Calculated properties

Q: What does r2SCAN+D3(BJ) give for rock-salt GaN (Fm-3m) (remark: doubtful: it includes the strain energy of another functional's geometry)?
A: The E_f is -0.28 eV atom⁻¹.
Experimentally, GaN (P63mc) has a formation enthalpy of -160 kJ/mol, or -0.81 eV/atom (298 K, thermochemical tables).

Task: estimate the RPA@r2SCAN result for CrCo2 (P63/mmc) (remark: doubtful: it includes the strain energy of another functional's geometry).
Answer: E_f 0.19 eV atom⁻¹

Task: estimate the GGA-PBEsol result for BaMgIn3 (No. 107).
Answer: E_f -0.37 eV atom⁻¹

Task: estimate the r2SCAN meta-GGA result for CaPt2BP (I4mm).
Answer: E_f -0.70 eV atom⁻¹

Task: estimate the vdW-DF2 result for Ta3CN2 (No. 38).
Answer: E_f -0.87 eV atom⁻¹

Task: estimate the MS2 result for Y3InO (No. 221).
Answer: E_f -1.55 eV atom⁻¹

Task: estimate the MS0 result for AuNO3 (No. 167).
Answer: E_f 0.20 eV atom⁻¹

Task: estimate the rSCAN result for CO2-I (remark: doubtful: it includes the strain energy of another functional's geometry).
Answer: E_f -1.37 eV atom⁻¹

Q: What does PET-OMAD-S (machine-learned potential) give for PbC2N2S2 (No. 15)?
A: The E_f is 0.11 eV atom⁻¹.
When it is measured, the formation enthalpy is 115.06 kJ/mol, or 0.17036 eV/atom.

Q: What does SOGGA give for GaS (R3m) (remark: doubtful: it includes the strain energy of another functional's geometry)?
A: The E_f is -0.64 eV atom⁻¹.
Experiment gives GaS (P63/mmc) a formation enthalpy of -196 kJ/mol, or -1.02 eV/atom.

Task: estimate the GGA-PBEsol result for NbW2CN2 (No. 38).
Answer: E_f -0.54 eV atom⁻¹

Q: What does SCAN+rVV10 give for MgNiZn (No. 74) (remark: doubtful: it includes the strain energy of another functional's geometry)?
A: The E_f is -0.30 eV atom⁻¹.

Task: estimate the GGA-PBEsol result for LaAg3Au (No. 44).
Answer: E_f -0.29 eV atom⁻¹

Task: estimate the SevenNet-0 (machine-learned potential) result for RbBaBO3 (No. 12).
Answer: E_f -2.45 eV atom⁻¹

Q: What does GGA-PBEsol give for MgCu2S2 (No. 166)?
A: The E_f is -0.63 eV atom⁻¹.

Q: What does HSE06 hybrid DFT give for MoNb2Ru3 (No. 123)?
A: The E_f is -0.11 eV atom⁻¹.